Computed values

Formula & Symmetry & System & Method & Remark & Result & experimental value \\
\hline
NiCdO2 & Pmmm, orthorhombic & - & LDA & - & total magnetic moment per atom 0.0 Bohr magnetons per atom & - \\
HfZr4S10 & R-3m & - & PBEsol & - & volume per atom 18 A^3/atom & - \\
CdCu & Pm-3m, cubic & - & optB88-vdW & - & DOS near E_F (about ±0.2 eV) 0.261 states/eV per atom; average band velocity magnitude at E_F 14.18 10⁵ m/s & - \\
Ni7Hf4Ge6 & Im-3m, cubic & -0.8% [001] uniaxial strain & LDA & - & theoretical band gap 0.0 eV & - \\
NaI (sodium iodide) & Cmmm, orthorhombic & - & r2SCAN+D4 & doubtful: it relaxed to a cell whose proportions differ from the given one's by over 8% & formation energy from the elements -1.5 eV atom⁻¹ & NaI (Fm-3m): formation enthalpy = -69.5 kcal/mol (298 K) \\
cubic Hf3N4 & I-43d & - & LDA & - & m_e* 0.33 m0 & - \\
Ni2FeMn & Pmmm, orthorhombic & - & PBE & - & DOS near E_F (about ±0.4 eV) 0.941 states/eV per atom; highest spin moment of any atom 2.882 μ_B & - \\
MoWS2Se2 & P-6m2, hexagonal & - & r2SCAN+D3(BJ)-ATM & - & m_e* 0.41 m0 & - \\
InKS2 & R-3m, rhombohedral & - & TASK & - & m_e* 0.51 m0 & - \\
CoPtCu & I4mm & - & PBEsol & - & DOS near E_F (about ±0.2 eV) 0.913 states/eV per atom; average band velocity magnitude at E_F 3.317 10⁵ m/s; spin polarization P close to the Fermi level -62.25 %; highest spin moment of any atom 1.922 μ_B & - \\
Mo2SSe3 & P-3m1 & - & GFN1-xTB (tight binding) & doubtful: it relaxed to a cell whose proportions differ from the given one's by over 8% & theoretical minimum direct band gap 0.453 eV & - \\
wurtzite CdS & P63mc & +0.8% biaxial strain in the (0001) plane & PBE & doubtful & relative permittivity ε_r (electronic contribution, averaged over directions) 6.133; n_avg (long-wavelength limit, mean over directions) 2.477 & unstrained CdS (P63mc): electronic permittivity = 5.24; unstrained CdS (wurtzite, P63mc): refractive index = 2.529 \\
GeSi2 & P-3m1 & - & GW (G₀W₀@PBEsol) & - & theoretical minimum direct band gap 1.705 eV & - \\
boron carbide (B13C2) & - & - & r2SCAN+rVV10 & - & DOS near E_F (about ±0.4 eV) 0.197 states/eV per atom & - \\
ordered In0.5Ga0.5P & R-3m, rhombohedral & - & CHGNet 0.3.0 (machine-learned potential) & - & frequency of the lowest Γ-point optical mode (negative values denote imaginary frequencies) -224.7 cm⁻¹ & - \\
NbFePb2O6 & P4/mmm, tetragonal & - & PBEsol & - & formation energy from the elements -1.7 eV atom⁻¹ & - \\
Al2YScO6 & Fm-3m, cubic & - & MACE-MPA-0 (machine-learned potential) & - & VRH shear modulus G 125.2 GPa; Young's modulus (Voigt–Reuss–Hill average) 311.4 GPa; c11 375.7 GPa; c12 115.7 GPa; c44 122.2 GPa & - \\
TaTiHf2O8 & P2/m, monoclinic & - & LAK & - & total magnetic moment per atom 0.1 Bohr magnetons per atom & - \\
Ca3ZnO4 & R-3m & - & MACE-MPA-0 (machine-learned potential) & - & frequency of the lowest Γ-point optical mode (negative values denote imaginary frequencies) 76.12 cm⁻¹ & - \\
Nb4CN3 & P3m1, trigonal & biaxially strained by -1.5% in the (0001) plane & PET-MAD-S 1.6 (machine-learned potential) & - & volume per atom 13 A^3/atom & - \\
GeO (germanium monoxide) & - & 2D sheet, at the lattice parameters of NiO & PBEsol & without LO-TO splitting & top zone-centre optical mode 502 cm⁻¹ & - \\
hexagonal tungsten mononitride & P-6m2, hexagonal & - & PET-OMAD-S (machine-learned potential) & - & bulk modulus K 361 GPa & bulk modulus = 342 GPa (powder, hydrostatic volume compression) \\
NbOTe & Pmn21, orthorhombic & - & PET-OMat-S (machine-learned potential) & without LO-TO splitting & top zone-centre optical mode 458 cm⁻¹ & - \\
Nb2S5 & I4/mmm, tetragonal & - & AM05 & - & DOS near E_F (about ±0.2 eV) 0.444 states/eV per atom & - \\
BiAuH4 & Cmmm, orthorhombic & - & r2SCAN+D3(BJ) & - & DOS near E_F (about ±0.2 eV) 0.225 states/eV per atom & - \\
Sn2PbBaO6 & Amm2, orthorhombic & biaxially strained by -0.5% in the (001) plane & r2SCAN & - & strain energy 0.692 meV atom⁻¹; avg. in-plane stress (+ = tension) -1.615 GPa & - \\
sphalerite (zinc sulfide) & - & +1% [111] uniaxial strain & revPBE+D3(BJ) & - & theoretical minimum direct band gap 2.274 eV & unstrained ZnS (sphalerite, F-43m): band gap = 3.6 eV \\
2H-copper gallium oxide & - & - & LDA & - & volume per atom 11 A^3/atom & CuGaO2 (R-3m): volume = 11.32 Å³/atom (diffraction) \\
ordered Ge1.5Si1.5N4 & C2, monoclinic & - & HSE06@PBE & - & theoretical minimum direct band gap 4.617 eV & - \\
NbWS3Te & P3m1 & -3% biaxial strain in the (0001) plane & PBE+D3(BJ) & - & perpendicular strain ε_⊥ along the (0001) normal 1.842 % & - \\
ordered Ge0.5Si0.5C & P3m1, trigonal & - & GW (G₀W₀@PBEsol) & - & theoretical band gap 3.1 eV & - \\
SnSi4Ge5 & I-4 & -1.6% uniaxial strain along [001] & GLLB-SC & - & harmonic mean of the directional hole effective masses 0.156 m0 & - \\